First-principles data

tetragonal Ti<sub>2</sub>Ag (I4/mmm, tetragonal), under biaxial strain of +2% in the (001) plane, other dimensions fixed
functional: DFT-PBE
density of states within about 0.2 eV of the Fermi energy: 0.657 states/eV per atom
average v<sub>F</sub>: 3.464 10⁵ m/s

GeNiSi (F-43m), +2% biaxial strain in the (001) plane, other dimensions held
functional: DFT-PBE
density of states within about 0.2 eV of the Fermi energy: 0.365 states/eV per atom
average v<sub>F</sub>: 7.487 10⁵ m/s
strain energy: 9.447 meV per atom
average in-plane stress (σ<sub>xx</sub> + σ<sub>yy</sub>)/2 (tensile > 0): 4.866 GPa

θ-TaN (P-6m2)
functional: PBE+SOC
density of states within about 0.2 eV of the Fermi energy: 0.022 states/eV per atom

γ′-Fe4C (Pm-3m)
functional: TPSS
density of states within about 0.2 eV of the Fermi energy: 1.103 states/eV per atom
spin polarization near the Fermi level: -62.34 %
maximum local spin moment: 3.056 Bohr magnetons

GaAlNP (Pmm2)
functional: revTPSS
remark: doubtful
density of states within about 0.2 eV of the Fermi energy: 0.041 states/eV per atom

Ta2AsP (Imm2), -2.25% biaxial strain in the (001) plane, other dimensions held
functional: DFT (LDA)
remark: doubtful
density of states within about 0.2 eV of the Fermi energy: 0.134 states/eV per atom

δ′-niobium nitride
functional: DFT-PBE
density of states within about 0.2 eV of the Fermi energy: 0.305 states/eV per atom
average v<sub>F</sub>: 4.397 10⁵ m/s
G<sub>H</sub>: 180.9 GPa
Young's modulus E in the Hill approximation: 453.0 GPa
elastic tensor component C<sub>11</sub>: 465.9 GPa
elastic tensor component C<sub>12</sub>: 243.2 GPa
experiment: NbN (hexagonal epsilon-NbN, P63/mmc): shear modulus 200.5 GPa (ceramic, 300 K, ultrasonic interferometry); NbN (hexagonal): Young's modulus 480 GPa

trigonal MoWN<sub>2</sub> (P-3m1, trigonal), under uniaxial strain of -3.6% in the [0001] direction, other dimensions fixed
functional: PW91
density of states within about 0.2 eV of the Fermi energy: 0.413 states/eV per atom
average v<sub>F</sub>: 7.478 10⁵ m/s

orthorhombic W<sub>3</sub>Ti<sub>2</sub>Al<sub>4</sub> (C222, orthorhombic)
functional: DFT-PBEsol
density of states within about 0.2 eV of the Fermi energy: 0.771 states/eV per atom

rhombohedral Mn<sub>2</sub>NiCuSb<sub>2</sub> (R3m, rhombohedral), -1.6% uniaxial strain parallel to [0001]
functional: DFT-PBEsol
density of states within about 0.2 eV of the Fermi energy: 0.398 states/eV per atom
spin polarization near the Fermi level: -5.99 %
maximum local spin moment: 3.835 Bohr magnetons
strain energy: 1.927 meV per atom
applied uniaxial stress (σ > 0 for tension): -2.238 GPa

WMoCo2Al4 (Pmm2), +1% biaxial strain in the (001) plane
functional: DFT-PBE
remark: not the ground state
density of states within about 0.2 eV of the Fermi energy: 0.828 states/eV per atom
spin polarization near the Fermi level: 4.51 %
maximum local spin moment: 1.052 Bohr magnetons
strain energy: 2.219 meV per atom
average in-plane stress (σ<sub>xx</sub> + σ<sub>yy</sub>)/2 (tensile > 0): 2.421 GPa

fcc copper
functional: PBE+D3(BJ)
density of states within about 0.2 eV of the Fermi energy: 0.294 states/eV per atom
average v<sub>F</sub>: 11.06 10⁵ m/s
G<sub>H</sub>: 61.94 GPa
Young's modulus E in the Hill approximation: 165.2 GPa
ν<sub>H</sub>: 0.333
speed of sound (longitudinal, polycrystalline): 5.157 km s⁻¹
experiment: shear modulus 45.5 GPa (polycrystal, 291 K, worked, oscillation method), Young's modulus 123 GPa (approximate), Poisson's ratio 0.35 (fcc, 293 K), longitudinal speed of sound 4760 m/s (fcc)

hexagonal TiWN<sub>2</sub> (P-6m2, hexagonal), +1% (0001) biaxial strain
functional: DFT (r2SCAN)
remark: doubtful: the average over energy may be far from the value at the Fermi level itself, and can even change the other way
density of states within about 0.2 eV of the Fermi energy: 0.430 states/eV per atom

orthorhombic SrAu<sub>2</sub>ZrSe<sub>4</sub> (Imm2, orthorhombic)
functional: DFT-PBE
density of states within about 0.2 eV of the Fermi energy: 0.143 states/eV per atom

trigonal HgGeBi<sub>2</sub> (P3m1, trigonal), with the lattice vectors of HgSiBi<sub>2</sub>
functional: DFT-PBE
density of states within about 0.2 eV of the Fermi energy: 0.481 states/eV per atom
average v<sub>F</sub>: 4.896 10⁵ m/s

rock-salt ScS (Fm-3m)
functional: DFT-PBEsol
density of states within about 0.2 eV of the Fermi energy: 0.504 states/eV per atom
average v<sub>F</sub>: 7.543 10⁵ m/s
G<sub>H</sub>: 59.20 GPa
Young's modulus E in the Hill approximation: 151.0 GPa
elastic tensor component C<sub>11</sub>: 274.2 GPa
elastic tensor component C<sub>12</sub>: 30.99 GPa

HfTaGeO6 (Imm2), at 15 GPa
functional: DFT (r2SCAN)
density of states within about 0.2 eV of the Fermi energy: 0.093 states/eV per atom

hexagonal SiGe (P6<sub>3</sub>/mmc, hexagonal)
functional: DFT (r2SCAN)
density of states within about 0.2 eV of the Fermi energy: 0.337 states/eV per atom
average v<sub>F</sub>: 11.83 10⁵ m/s
G<sub>H</sub>: 32.62 GPa
Young's modulus E in the Hill approximation: 86.27 GPa
energy difference ΔE with respect to the Pm phase: 444.3 meV per atom
ν<sub>H</sub>: 0.322

Tl2VCS (P-6m2)
functional: DFT (LDA)
density of states within about 0.2 eV of the Fermi energy: 0.686 states/eV per atom
maximum local spin moment: 0.018 Bohr magnetons

NiAgAl2 (R3m), +1.5% biaxial strain in the (0001) plane
functional: DFT (r2SCAN)
density of states within about 0.2 eV of the Fermi energy: 0.474 states/eV per atom
average v<sub>F</sub>: 5.573 10⁵ m/s

cubic Ni<sub>3</sub>Pd (Fm-3m, cubic)
functional: DFT-PBE
density of states within about 0.2 eV of the Fermi energy: 1.624 states/eV per atom
average v<sub>F</sub>: 2.196 10⁵ m/s
spin polarization near the Fermi level: -74.89 %
maximum local spin moment: 0.738 Bohr magnetons

hexagonal Zr<sub>2</sub>P (P-62m, hexagonal)
functional: RPBE
density of states within about 0.2 eV of the Fermi energy: 0.738 states/eV per atom

monoclinic Sr<sub>2</sub>ZrRuO<sub>6</sub> (C2/m, monoclinic), -2.4% uniaxial strain parallel to [001]
functional: WC
density of states within about 0.2 eV of the Fermi energy: 0.267 states/eV per atom
spin polarization near the Fermi level: -94.54 %
maximum local spin moment: 1.316 Bohr magnetons

orthorhombic Nb<sub>3</sub>MoN<sub>4</sub> (Pmm2, orthorhombic), +1.5% uniaxial strain parallel to [010]
functional: DFT-PBEsol
density of states within about 0.2 eV of the Fermi energy: 0.286 states/eV per atom
strain energy: 5.060 meV per atom
applied uniaxial stress (σ > 0 for tension): 10.41 GPa